{"compound": "alpha-BeCl2", "space_group": "Ibam", "system": "+3.6% biaxial strain in the (001) plane", "method": "DFT (LDA)", "volume [Å³ per atom]": 21.6, "experiment": "unstrained BeCl2 (Ibam): volume = 22.58 Å³/atom (diffraction)"}
{"compound": "Pb2AsVO6", "space_group": "Pmm2", "system": "on the lattice of Pb2AsTaO6", "method": "DFT-PBE", "net spin moment [μB per atom]": 0.01}
{"compound": "PbSi5Ge6", "space_group": "No. 5", "method": "DFT-PBEsol", "remark": "without LO-TO splitting", "ω_max(Γ) [1/cm]": 401}
{"compound": "FeS", "system": "two-dimensional structure, +1.5% uniaxial strain in its plane, at right angles to a shortest lattice vector, other dimensions held", "method": "optB88-vdW", "WF [eV]": 4.93}
{"compound": "TaNbO4", "space_group": "No. 14", "system": "-3% uniaxial strain along [100]", "method": "DFT-PBE", "DOS within ~0.4 eV of EF [states/eV per atom]": 0.429}
{"compound": "SrPd2Ga2", "space_group": "No. 139", "method": "DFT-r2SCAN", "DOS within ~0.2 eV of EF [states/eV per atom]": 0.531}
{"compound": "Ba2SI2", "space_group": "No. 72", "method": "PET-MAD-S 1.6 (machine-learned potential)", "volume [Å³ per atom]": 44.4}
{"compound": "FeCoPdNi", "space_group": "No. 47", "method": "EAM (force field)", "GH [GPa]": 52.63, "E_Hill [GPa]": 141.9}
{"compound": "YLuO3", "space_group": "No. 155", "method": "SevenNet-0 (machine-learned potential)", "compression modulus [GPa]": 148}
{"compound": "cubic BN", "method": "DFT-PBEsol", "calculated energy band gap [eV]": 4.29, "experiment": "band gap = 6.36 eV (zinc blende, 8 K, luminescence excitation spectroscopy)"}
{"compound": "SnSi2", "space_group": "No. 44", "system": "+1.12% shear strain between [010] and [001]", "method": "DFT-PBE", "remark": "doubtful: the gap is so narrow that the bands may be inverted", "hole conductivity effective mass (directional harmonic mean) [m_0]": 0.123}
{"compound": "TiSiC2", "space_group": "No. 160", "method": "RPBE", "hole conductivity effective mass (directional harmonic mean) [m_0]": 1.443}
{"compound": "Bi4PO4I", "space_group": "No. 12", "system": "+1.5% biaxial strain in the (001) plane", "method": "DFT-PBEsol", "volume [Å³ per atom]": 19.6}
{"compound": "Ga8As5Sb3", "space_group": "No. 8", "system": "+1% uniaxial strain along [001]", "method": "DFT-PBE", "maximum distance from As to its first-shell neighbors [angstrom]": 2.567, "strain averaged over the two transverse directions [%]": -0.216}
{"compound": "ScNbN2I2", "space_group": "No. 187", "method": "rev-vdW-DF2", "formation energy per atom [eV/atom]": -0.66}
{"compound": "GaAlSb2", "space_group": "No. 156", "method": "DFT-PBEsol", "GH [GPa]": 29.13, "E_Hill [GPa]": 73.79, "C11 [GPa]": 95.92, "C12 [GPa]": 35.03, "C13 [GPa]": 24.95, "C33 [GPa]": 112.0}
{"compound": "InP", "space_group": "No. 166", "method": "PET-MAD-S 1.6 (machine-learned potential)", "formation energy per atom [eV/atom]": -0.28, "experiment": "InP (F-43m): formation enthalpy = -88.7 kJ/mol (298 K)"}
{"compound": "Rh3Pd2Ni2", "space_group": "R3m", "method": "MACE-MPA-0 (machine-learned potential)", "GH [GPa]": 95.85, "E_Hill [GPa]": 249.7, "C11 [GPa]": 366.1, "C12 [GPa]": 148.1, "C13 [GPa]": 125.4, "C33 [GPa]": 368.7}
{"compound": "double perovskite Ba2ScNbO6", "method": "DFT-PBE", "volume [Å³ per atom]": 14.2}
{"compound": "Sn2Si4CGe5", "space_group": "No. 1", "system": "+4.5% shear strain between [001] and [010]", "method": "DFT-r2SCAN", "average distance from each atom to its closest neighbor [angstrom]": 2.267, "shortest bond length from Sn to its first coordination sphere [angstrom]": 2.336, "maximum distance from Sn to its first-shell neighbors [angstrom]": 2.570}
{"compound": "Be", "space_group": "No. 136", "method": "DFT-PBEsol", "crystallographic density Dx [g/cm3]": 1.881, "average distance from each atom to its closest neighbor [angstrom]": 2.146, "a [angstrom]": 3.743, "c [angstrom]": 2.272, "minimum pair distance r_min around Be sites [angstrom]": 2.146, "experiment": "Be (P63/mmc): density = 1850 kg/m³ (at STP)"}
{"compound": "HfSi3C4", "space_group": "P3m1", "method": "DFT-PBEsol", "hole conductivity effective mass (directional harmonic mean) [m_0]": 2.101}
{"compound": "AuCu3-type YIn3", "space_group": "Pm-3m", "method": "DFT-r2SCAN", "remark": "doubtful", "average band velocity magnitude at EF [10⁵ m/s]": 6.799}
{"compound": "YScGa4N6", "space_group": "No. 8", "system": "-1.6% biaxial strain in the (100) plane", "method": "DFT-r2SCAN", "maximum distance from Sc to its first-shell neighbors [angstrom]": 2.148, "out-of-plane strain normal to (100) [%]": 1.596}